* orthorhombic Pr(CN2)F (Cmcm): G0W0@r2SCAN (remark: 4f levels left out) calculated G₀W₀ gap 5.14 eV
* orthorhombic KBaPSe4 (Pnma): G0W0@r2SCAN calculated G₀W₀ gap 2.89 eV
* tetragonal sodium magnesium arsenide (NaMgAs) (P4/nmm): G0W0@r2SCAN calculated G₀W₀ gap 2.39 eV
* SnS3 (P21/m): G0W0@r2SCAN calculated G₀W₀ gap 1.07 eV
* Mg4TeSe2S (P-4m2): G0W0@r2SCAN calculated G₀W₀ gap 3.73 eV
* Cd4Te3Se (Pmm2): G0W0@r2SCAN calculated G₀W₀ gap 1.59 eV
* trigonal Cd2SeS (P3m1): G0W0@r2SCAN calculated G₀W₀ gap 2.00 eV
* rhombohedral thallium erbium telluride (TlErTe2) (R-3m): G0W0@r2SCAN (remark: 4f levels left out) calculated G₀W₀ gap 1.45 eV
* Ruddlesden-Popper Ba2ZrO4 (I4/mmm): G0W0@r2SCAN calculated G₀W₀ gap 5.20 eV
* trigonal ZrGe2O6 (P-31m): G0W0@r2SCAN calculated G₀W₀ gap 5.89 eV
* cubic bismuth indium oxide (Bi3InO6) (Ia-3): G0W0@r2SCAN calculated G₀W₀ gap 3.57 eV
* LuAP perovskite: G0W0@r2SCAN calculated G₀W₀ gap 8.75 eV
* orthorhombic barium gallium hydride (BaGaH5) (Pmn21): G0W0@r2SCAN calculated G₀W₀ gap 5.31 eV
* rhombohedral Bi(N3)3 (bismuth triazide) (R-3): G0W0@r2SCAN calculated G₀W₀ gap 4.37 eV
* monoclinic IrP2 (iridium diphosphide) (P21/c): G0W0@r2SCAN calculated G₀W₀ gap 1.21 eV [observed: optical gap = 1.1 eV (arsenopyrite, single crystal, 295 K, contains 0.24 wt% Sn and 0.006 wt% Cu, optical absorption)]
* tetragonal TmBi2O4I (P4/mmm): G0W0@r2SCAN (remark: 4f levels left out) calculated G₀W₀ gap 2.81 eV
* beta-As2Te3 (R-3m), against: water: G0W0@r2SCAN calculated G₀W₀ gap 0.41 eV [observed: As2Te3 (amorphous): optical gap = 0.82 eV (298 K, Tauc extrapolation, quadratic law, optical absorption)]
* CaMg2Sb2 (P-3m1): G0W0@r2SCAN calculated G₀W₀ gap 1.85 eV
* pyrochlore scandium disilicate (Fd-3m): G0W0@r2SCAN calculated G₀W₀ gap 6.77 eV
* orthorhombic Ga8SiO14 (Pmc21), atoms: as cut: G0W0@r2SCAN calculated G₀W₀ gap 5.03 eV
* tetragonal cadmium zinc selenide (CdZnSe2) (P-4m2): G0W0@r2SCAN calculated G₀W₀ gap 2.12 eV [observed: CdZnSe2 (alloy, F-43m): band gap = 2.1 eV (experimental value quoted from Adachi's 2009 compilation)]
* tetragonal Ba2InO3F (P4/nmm), atoms: as cut: G0W0@r2SCAN calculated G₀W₀ gap 4.32 eV [observed: band gap = 4.28 eV (powder, diffuse reflectance)]
* rhombohedral sodium zirconium iodide (Na2ZrI6) (R-3): G0W0@r2SCAN calculated G₀W₀ gap 3.57 eV
* monoclinic Ca4DyO(BO3)3 (Cm), atoms: as cut: G0W0@r2SCAN (remark: 4f levels left out) calculated G₀W₀ gap 7.43 eV
* PrGaO3 (Pnma): G0W0@r2SCAN (remark: 4f levels left out) calculated G₀W₀ gap 6.08 eV
* monoclinic Rb2W(O2)4 (P21/c): G0W0@r2SCAN calculated G₀W₀ gap 5.50 eV
* lanthanum hafnate pyrochlore: G0W0@r2SCAN calculated G₀W₀ gap 6.48 eV [observed: La2Hf2O7 (Fd-3m): band gap = 5.6 eV (film, photoconductivity)]
* monoclinic tin iridium selenide (SnIrSe) (P21/c): G0W0@r2SCAN calculated G₀W₀ gap 0.85 eV
* Be2PbSiP4 (I-4): G0W0@r2SCAN calculated G₀W₀ gap 0.80 eV
* monoclinic silver mercury iodide (Ag2HgI2) (C2/m): G0W0@r2SCAN calculated G₀W₀ gap 1.72 eV
* chalcopyrite MgSnAs2 (I-42d), against: GaAs: G0W0@r2SCAN calculated G₀W₀ gap 1.49 eV
* tetragonal AlAsO4 (aluminum arsenate) (I-4): G0W0@r2SCAN calculated G₀W₀ gap 8.49 eV